LaBi2O4Cl (P4/mmm): calculated and measured properties

Lattice constant c: calculated: GGA-PBEsol 9.006 Å; r²SCAN 9.14 Å; GGA-PBE 9.252 Å | lab: 9.127 Å (X-ray and neutron powder diffraction)
Lattice constant a: calculated: GGA-PBEsol 3.934 Å; GGA-PBE 3.988 Å; r²SCAN 3.953 Å | lab: 3.955 Å (X-ray and neutron powder diffraction)